Calculated properties

Ba2Mg2As2O in P63/mmc / HSE06 / computed bandgap energy 1.77 eV
AsIn3NP in Cm, no. 8 / mTASK / computed bandgap energy 0.00 eV
Ca3In2Al in P4/mmm / HSE06 / computed bandgap energy 0.00 eV
Bi2GeS5Sn in R3m, no. 160 / r2SCAN+rVV10 (remark: doubtful: the gap is so narrow that the bands may be crossed or inverted) / computed bandgap energy 0.03 eV
zinc blende magnesium telluride, +1.6% biaxial strain in the (001) plane, other dimensions held / optB88-vdW / computed bandgap energy 2.27 eV; vs experiment: unstrained MgTe (F-43m): band gap 3.5 eV (quoted in the Experimental column of Table 1)
Ca3BSbO3 in P63/mmc / HSE06 / computed bandgap energy 2.90 eV
NbO5V in Ama2, no. 40 / HSE03 / computed bandgap energy 3.31 eV
chalcopyrite ZnGeAs2 in I-42d, -3% uniaxial strain along [100], other dimensions held / GW (G0W0@HSE06) / computed bandgap energy 1.45 eV; vs experiment: unstrained ZnGeAs2 (I-42d): band gap 1.15 eV
BrCl2I in P-1, no. 2, at 4 GPa / HSE06+D3 / computed bandgap energy 2.33 eV
Be2GaLiSe4 in I-42m, no. 121 / M06-2X / computed bandgap energy 5.82 eV
chalcopyrite magnesium silicon arsenide in I-42d, no. 122 / rSCAN / computed bandgap energy 1.51 eV; vs experiment: band gap 1.83 eV
Bi4S7Sn in P-3m1, no. 164, +2.4% uniaxial strain along [11-20] / HSE06 / computed bandgap energy 0.97 eV
SrRhSn in P4/nmm, +3% uniaxial strain along [110] / rMS-RPBEl / computed bandgap energy 0.00 eV
BBaBrO3Pb in P3, no. 143 / PBEsol / computed bandgap energy 3.96 eV
chalcopyrite MgSiP2 in I-42d, at 0.5 GPa / MN15 / computed bandgap energy 3.16 eV; vs experiment: MgSiP2 (chalcopyrite, I-42d) at ambient pressure: band gap 2.03 eV (298 K, pseudodirect, E perpendicular to c, photoconductivity)
gallium nitride (GaN) in P42/mnm, no. 136 / HSEsol / computed bandgap energy 3.11 eV; vs experiment: GaN (phase not stated): band gap 3.4 eV (direct, approximate)